First-principles data

When VPF (space group Cmmm) is calculated with r2SCAN+D3(BJ) (remark: not the ground state), the magnetic moment per atom is 0.44 μ_B/atom. We ran r2SCAN+rVV10 on RuMn3N (ruthenium manganese nitride) (space group C2) (remark: not the ground state) and found that its magnetic moment per atom is 1.38 μ_B/atom. When CoPt2NiAl4 intermetallic (space group I4mm) is calculated with DFT (LDA), the magnetic moment per atom is 0.00 μ_B/atom. When RhCo4 intermetallic (space group R-3m) is calculated with WC, the magnetic moment per atom is 1.43 μ_B/atom. We ran DFT (PBE) on TiV2NbO8 (space group Cmm2) (+4.5% shear strain between [001] and [100]) and found that its magnetic moment per atom is 0.25 μ_B/atom. We ran DFT (PBE) on Fe3NiAs8 (iron nickel arsenide) (space group P2/m) and found that its magnetic moment per atom is 0.07 μ_B/atom. We ran DFT (PBEsol) on Eu3FeO (europium iron oxide) (space group Pm-3m) ((110) plane strained biaxially by -2%) and found that its magnetic moment per atom is 4.72 μ_B/atom. When Zn6MnO8 (zinc manganese oxide) (space group Fm-3m) is calculated with DFT (r2SCAN), the magnetic moment per atom is 0.20 μ_B/atom. We ran revPBE on a two-dimensional structure of CrCoS2Br2 and found that its magnetic moment per atom is 0.51 μ_B/atom. We ran DFT (PBE) on ZrMnGe (zirconium manganese germanide) (space group Pnma) and found that its magnetic moment per atom is 0.00 μ_B/atom. We ran DFT (LDA) on Ta2Cr3NbC6 (tantalum chromium niobium carbide) (space group Pmmm) (ε = +1.5% along [010], all other strain components zero) and found that its magnetic moment per atom is 0.40 μ_B/atom. We ran PBE+U on Mn2AlF9 (manganese aluminum fluoride) (space group C2/c) and found that its magnetic moment per atom is 0.67 μ_B/atom. We ran DFT (PBEsol) on VTaO4 (space group Cmmm) (at 5 GPa) and found that its magnetic moment per atom is 0.32 μ_B/atom. When a two-dimensional structure of Fe2SbPSe6 is calculated with revPBE, the magnetic moment per atom is 0.20 μ_B/atom. When Fe2RhAl intermetallic (space group P4/mmm) is calculated with DFT (LDA), the magnetic moment per atom is 1.04 μ_B/atom. We ran DFT (r2SCAN) on NiCu intermetallic (space group P-6m2) (remark: doubtful) and found that its magnetic moment per atom is 0.13 μ_B/atom. As measured, RuSrO3 (orthorhombic distorted perovskite (GdFeO3 type), Pnma) has a saturation moment per atom of 0.28 μB (high-field magnetization). When cubic perovskite RuSrO3 is calculated with optB88-vdW, the magnetic moment per atom is 0.32 μ_B/atom. Measurements on HfFe2 (Fd-3m) find a saturation moment per atom of 0.973 μB (MgCu2 type). When HfFe2 intermetallic (space group Fd-3m) is calculated with DFT (PBEsol), the magnetic moment per atom is 1.01 μ_B/atom. When FeAgC2O6 (space group R-3) (ε_[0001] = -3%, uniaxial) is calculated with LDA+U (remark: not the ground state), the magnetic moment per atom is 0.50 μ_B/atom. When MnFe2 (space group Fmmm) (-4.5% biaxial strain in the (001) plane) is calculated with DFT (PBE), the magnetic moment per atom is 1.56 μ_B/atom. When CoMnOS (space group Cm) (ε_[010] = -1%, uniaxial) is calculated with DFT (PBE), the magnetic moment per atom is 0.01 μ_B/atom. When NaCrO2 (sodium chromium oxide) (space group C2/m) (under an applied pressure of 12 GPa) is calculated with revTPSS, the magnetic moment per atom is 0.00 μ_B/atom. When Ni2Hg6Zn5 intermetallic (space group I-43m) is calculated with DFT (PBE), the magnetic moment per atom is 0.00 μ_B/atom. We ran BLYP on Co5Ag6Ni intermetallic (space group P3m1) and found that its magnetic moment per atom is 0.74 μ_B/atom.